Crystal	Symmetry	Case	Theory	Remark	Computed band gap [eV]	expt.
YIn2SbTe6	Pm, #6	in the BiIn2SbTe6 lattice	HSE06 hybrid DFT	-	0.6	-
MgS	R3m	-	HSE06 hybrid DFT	-	4.5	-
Z-phase NbCrN	-	applied [100]–[001] shear of +4.5%	HSE06 hybrid DFT	-	0.0	-
BaBe2As2	I4/mmm, #139	-	mBEEF	-	0.5	-
LaNbO4	I41/amd	-	HSE06 hybrid DFT	-	5.7	LaNbO4 (monoclinic fergusonite, C2/c): band gap = 4.35 eV (powder, UV-vis diffuse reflectance)
HfAuSn	F-43m, #216	-	SCAN	-	0.0	-
Sr2Nb2O7	Cmc21	-	HSE06 hybrid DFT	-	4.2	band gap = 4.0 eV (layered perovskite)
CdPb3S2Se2	Pmm2, #25	in the MgPb3S2Se2 lattice	vdW-DF2	doubtful: the gap is so narrow that the bands may be crossed or inverted	0.1	-
HfSeTe	P3m1	at 6 GPa	HSE06+D3(BJ)	-	0.0	-
Nb6Cu3Ag	Amm2	-	BLYP	-	0.0	-
MoFe2Al	Fm-3m, #225	-	PBEsol+DMFT	not the ground state	0.0	-
RbAu2PSe4	I222, #23	at 1.5 GPa	HSE06 hybrid DFT	-	1.8	-
Cs5H4F	C2/m	-	HISS	-	4.0	-
Rb2AuH5	I4mm	+3.6% biaxial strain in the (001) plane	HISS+SOC	-	2.9	-
GaAl2P3	I-4m2, #119	+2% equibiaxial strain in (001), other strain components zero	PBEsol+D3(BJ)	-	1.4	-
In3AlPSb3	R3m, #160	in the Ga3AlPSb3 lattice	HSE06 hybrid DFT	doubtful	0.2	-